First-principles data

## CrNbO5 (P4/nmm)
r²SCAN+U+rVV10 results
calculated density: 4.12 g/cc
formation energy with respect to competing phases: 105 meV per atom
density of states at the Fermi energy: 0.28 per eV per atom

## OZr3 (R-3m), (10-11) surface
r2SCAN results
surface energy per unit area: 1.74 J/m²

## Al3Li3MnO7 (P21)
r²SCAN+U results
atomic volume: 10.5 A^3/atom

## C2NbTi (R-3m)
r2SCAN results
atomic volume: 10.7 A^3/atom

## TiV3N4 (Pm-3m)
r2SCAN results
largest local moment: 1.34 μ_B
magnetization: 0.00 T
magnitude of the spin polarisation of the Fermi-level density of states: 0.00 %
FM stabilisation energy against the most favourable competing order: -181.6 meV per magnetic atom

## Nb2O5Ta (P-1)
r2SCAN results
calculated density: 7.08 g/cc
formation energy with respect to competing phases: 2 meV per atom
atomization energy per atom: 7.10 eV atom⁻¹
density of states at the Fermi energy: 0.10 per eV per atom

## HfO5Ti3 (Cm)
r²SCAN+U results
atomic volume: 11.4 A^3/atom

## BiMoSbSe5 (P1)
r²SCAN+rVV10 results
atomic volume: 26.8 A^3/atom

## Bi2IrO7 (Imma)
r²SCAN+rVV10 results
largest local moment: 0.62 μ_B
magnetization: 0.00 T
magnitude of the spin polarisation of the Fermi-level density of states: 0.00 %
FM stabilisation energy against the most favourable competing order: -35 meV per magnetic atom

## Cl3LiS3Ti2 (P-31m)
rev-vdW-DF2 results
atomic volume: 19.8 A^3/atom

## ScNbO3 (Cmc21)
r2SCAN results
calculated density: 5.21 g/cc
formation energy with respect to competing phases: 17 meV per atom
atomization energy per atom: 7.03 eV atom⁻¹

## FeO3Rh (R3m)
r²SCAN+U results
bulk modulus K: 215 GPa

## AlNO4 (Pnma)
HSE06 results
theoretical Eg: 4.85 eV

## B1 OSr
r2SCAN results
bulk modulus K: 94 GPa
lab value: bulk modulus 91.2 GPa (adiabatic)

## SrCa3Ti3VN8 (Pmm2)
r2SCAN results
theoretical Eg: 0.00 eV

## HgPbPd2 (Fm-3m)
r²SCAN+rVV10 results
total magnetic moment per atom: 0.00 Bohr magnetons per atom

## BaCuN (C2/c), no spin
r2SCAN results
ΔEf: -0.49 eV atom⁻¹

## O4SbSeV (P1)
r²SCAN+U+rVV10 results
atomic volume: 13.9 A^3/atom

## Al3Pt2V (R-3m)
r2SCAN results
atomic volume: 15.3 A^3/atom

## Be3Se4Zn (P-43m)
r2SCAN results
total magnetic moment per atom: 0.00 Bohr magnetons per atom

## Ba2Fe6O11 (P-6)
r²SCAN+U results
atomic volume: 15.5 A^3/atom
lab value: Ba2Fe6O11 (Pnnm): volume 13.97 Å³/atom (diffraction)

## GeTa5 (P21/m)
r2SCAN results
atomic volume: 17.5 A^3/atom

## Na2O7Se2 (P-1)
HSE06 results
atomic volume: 14.8 A^3/atom

## AuCrF7 (P-1)
r²SCAN+U+rVV10 results
calculated density: 5.48 g/cc